Within linear response in r2SCAN, intermetallic LiPt7 in Fm-3m is found to have an electron-phonon coupling constant of 0.47.
Within r2SCAN+U+rVV10, hexagonal dilithium peroxide is found to have a G of 60 GPa and a Young's modulus (Y) of 146 GPa.
Ta4BTe8 in Pbam was studied in r2SCAN+rVV10, from the Fermi surface, where its average Drude plasma frequency equals 1.86 eV.
LiVSiO4 in Pnma was studied in r2SCAN+U (remark: the magnetic order is undecided), where its net magnetic moment μ equals 0.3 μB per atom.
calcium neodymium selenide (CaNd6Se8) in Fm-3m was studied in r2SCAN meta-GGA, where its density ρ equals 6.06 g/cc, its signed distance to the hull of all other phases (positive above) equals 2 meV per atom and its N(EF) equals 0.23 per eV per atom.
Within r2SCAN meta-GGA, barium nickel rhenium oxide (Ba2NiReO6) in Fm-3m (remark: the magnetic order is undecided) is found to have a largest atom-resolved magnetic moment of 1.70 μB, a spontaneous magnetization of 0.27 T, a modulus of the electron spin polarization P(EF) of 100 % and an energy advantage of parallel spin alignment over the best alternative arrangement of 2 meV per magnetic atom. Experiment gives it a saturation moment per atom of 0.1 μB. Experiment gives Ba2NiReO6 (six-layer hexagonal, P3m1) an ordered moment of 1.6 μB (for Ni, along c, neutron powder diffraction).
CdSiN2 in Pna21 was studied in ensemble Monte Carlo (on r2SCAN's valleys corrected by HSE06), where its peak drift velocity vp of electrons equals 2.53 10⁷ cm/s, its field strength at which the electron drift velocity rises to 90% of its maximum equals 260 kV/cm, its MC-simulated electron mobility μn along the applied field equals 350 cm2/V·s, its ensemble-averaged electron energy at a field strength of 100 kV/cm equals 0.075 eV, its average electron velocity over the first 50 nm at 100 kV/cm equals 1.38 10⁷ cm/s and its electron drift velocity at 100 kV/cm equals 1.48 10⁷ cm/s.
Within DD-r2SCANH with spin-orbit coupling, CdGeO3 (cadmium metagermanate) in C2/c is found to have a theoretical bandgap energy of 4.5 eV.
Within r2SCAN meta-GGA, radium calcium oxide (RaCa2O3) in P-3m1 is found to have a net magnetic moment μ of 0.0 μB per atom.
Within r2SCAN meta-GGA, BaMn2As2 (barium manganese arsenide) in P-3m1 is found to have a G of 36 GPa and a Young's modulus (Y) of 87 GPa.
Within r2SCAN meta-GGA, the (0001) surface of HfCo3Al2 in P-3m1 is found to have a surface energy per unit area of 2.6 J/m².
Within r2SCAN meta-GGA, potassium osmium oxide (K4OsO6) in R-3c is found to have a κL along a at room temperature (BTE, r2SCAN) of 1.02 W/(m K), a phonon thermal conductivity along b at room temperature from r²SCAN Boltzmann transport calculations of 1.02 W/(m K), a lattice thermal conductivity along [001] at room temperature obtained by solving the BTE with r2SCAN force constants of 1.44 W/(m K), a cutoff MFP giving half of the total lattice thermal conductivity at room temperature by the BTE with the r2SCAN meta-GGA of 10.1 nm, an isotope-pure κph at room temperature, averaged over directions (BTE, r2SCAN) of 1.16 W/(m K) and a proportion of heat-carrying phonon scattering due to four-phonon interactions in an r2SCAN BTE calculation at room temperature of 12.8 %.
Within r2SCAN meta-GGA, wurtzite GaN in P63mc is found to have a κL along a at room temperature (BTE, r2SCAN) of 229.82 W/(m K), a phonon thermal conductivity along b at room temperature from r²SCAN Boltzmann transport calculations of 229.82 W/(m K), a lattice thermal conductivity along [001] at room temperature obtained by solving the BTE with r2SCAN force constants of 232.45 W/(m K), a cutoff MFP giving half of the total lattice thermal conductivity at room temperature by the BTE with the r2SCAN meta-GGA of 356.2 nm, an isotope-pure κph at room temperature, averaged over directions (BTE, r2SCAN) of 314.80 W/(m K) and a proportion of heat-carrying phonon scattering due to four-phonon interactions in an r2SCAN BTE calculation at room temperature of 5.7 %. In experiments on it, the thermal conductivity is 2 W/(cm K) (single crystal, 1e+18 carriers per cm³, in the basal plane, 298 K, n-type, laser flash) and the thermal conductivity is 2 W/(cm K), or 200 W/(m K) (single crystal, 1e+18 carriers per cm³, along c, 298 K, n-type, laser flash).
InSiS3 in R-3 was studied in optB86b-vdW, where its net magnetic moment μ equals 0.0 μB per atom.
Within r2SCAN meta-GGA, Cu3Au-type ScIr3 is found to have a G of 121 GPa and a Young's modulus (Y) of 316 GPa.
the (100) IrGeAs surface in Pmn21 was studied in r2SCAN meta-GGA, where its surface energy per unit area equals 1.5 J/m².